DFT results

r2SCAN run on AgCd2AlS4 (space group I-42m, no. 121) finished: bulk modulus = 64 GPa
PBEsol run on ScW2C3 (space group P-6m2, no. 187) finished: density = 11.67 g/cm³, energy above competing phases = 35 meV/atom, states at Fermi level = 0.35 per eV per atom
r2SCAN+U run on ordered Li2HfW0.125Mo0.875O6 (space group P1, no. 1) finished: energy of formation = -2.66 eV/atom
G₀W₀@r2SCAN run on TiTaN2 (space group P4/mmm) finished: lifetime of electrons at 2 eV by G0W0 = 3.4 fs, inelastic mean free path of electrons at 2 eV by G0W0 = 1.4 nm, inelastic mean free path of electrons at 5 eV by G0W0 = 0.6 nm, lifetime of holes at 2 eV by G0W0 = 5.6 fs, inelastic mean free path of holes at 2 eV by G0W0 = 5.3 nm
r2SCAN run on Hf5Ge3B (space group P6_3/mcm, no. 193) finished: volume = 17.2 Å³/atom
r2SCAN+rVV10 run on ZrSn2Se4 (space group Pbam) finished: free path beyond which half of the heat is carried at 300 K by the Boltzmann equation in r2SCAN = 7.0 nm, mean lattice thermal conductivity with one isotope of each element at 300 K by the Boltzmann equation in r2SCAN = 1.24 W/(m K), share of the heat-carrying phonons' scattering that is by four-phonon collisions at 300 K by the Boltzmann equation in r2SCAN = 14.4 %, lattice thermal conductivity in its best direction at 300 K by the Boltzmann equation in r2SCAN = 2.76 W/(m K)
evGW0 run on Si5As6H2 (space group I-43m, no. 217) finished: calculated band gap = 2.48 eV
r2SCAN, for the best-conducting or the mean polarisation run on YAlO (space group P4/nmm) finished: energy of the lowest plasmon for the best-conducting or the mean polarisation = 4.86 eV
r2SCAN, for the best-conducting or the mean polarisation run on Sn2S3 (space group R-3m, no. 166) finished: energy of the lowest plasmon for the best-conducting or the mean polarisation = 1.55 eV
PBEsol run on Sc4Si7 (space group Pmm2, no. 25) finished: density = 3.46 g/cm³, states at Fermi level = 0.27 per eV per atom
r2SCAN run on Ti2V4C5 (space group C2/m, no. 12) finished: density = 5.38 g/cm³, energy above competing phases = -15 meV/atom, cohesive energy = 6.80 eV/atom, states at Fermi level = 0.27 per eV per atom
r2SCAN with the gap of HSE06, with independent particles run on Sr8Zr2Ta19Fe19Co2Sb21S8 (space group Imm2, no. 44), gap: HSE06 finished: thickness for an optical density of 3 at 193 nm = 43 nm, film's refractive index n at 193 nm = 2.03, film's extinction coefficient k at 193 nm = 2.43
r2SCAN run on YAl2C2 (space group P-3m1, no. 164) finished: energy of formation = -0.42 eV/atom
r2SCAN run on PbTi2SnW2O12 (space group P1, no. 1) finished: density = 7.32 g/cm³, cohesive energy = 6.10 eV/atom
r2SCAN+rVV10 run on MgGa2SiAs4 (space group Pmn2_1, no. 31) finished: volume = 22.9 Å³/atom
HSE06 run on LiCu3H4 (space group I-42m, no. 121) finished: calculated least direct gap = 2.27 eV, density = 5.07 g/cm³, energy above competing phases = 34 meV/atom
r2SCAN, for the best-conducting or the mean polarisation run on CuSF (space group P-1) (remark: above a zero of ε1 at 2.42 eV that is too damped to count) finished: energy of the lowest plasmon for the best-conducting or the mean polarisation = 16.00 eV
r2SCAN run on Mg5Tl2Ga (space group I4/mcm, no. 140) finished: ratio of the second-greatest to the greatest of the three principal plasma energies = 0.93, share of sunlight that a flat surface absorbs = 17 %, transmittance of daylight through a film 10 nm thick = 19 %, plasmonic quality −ε1/ε2 at 532 nm = 1.48, reflectance at 532 nm = 79 %, contrast of the reflectance between polarisations at 532 nm = 3 points
HSE06 run on fergusonite GdNbO4 finished: calculated band gap = 5.25 eV; vs experimental value: band gap 4.93 eV (monoclinic fergusonite, powder, UV-vis diffuse reflectance)
r2SCAN run on FeSi (space group Pm-3m) finished: energy of formation = -0.27 eV/atom; vs experimental value: FeSi (FeSi type, P213): formation enthalpy -0.416 eV/atom
r2SCAN run on MoO3 (space group P63/m) finished: net moment = 0.00 μB/atom
HSE06 run on Fe2TiO5 (space group C2/c, no. 15) finished: largest atomic moment = 3.88 μB, magnetisation = 0.00 T, lead of parallel spins over the best other order = -146 meV per magnetic atom
r2SCAN+rVV10 run on CrB-type SrGe (010) (space group Cmcm, no. 63) finished: work function = 1.99 eV
r2SCAN run on Ca2CrRe2O12 (110) (space group Pba2, no. 32), spin polarization neglected finished: surface energy = 0.26 J/m2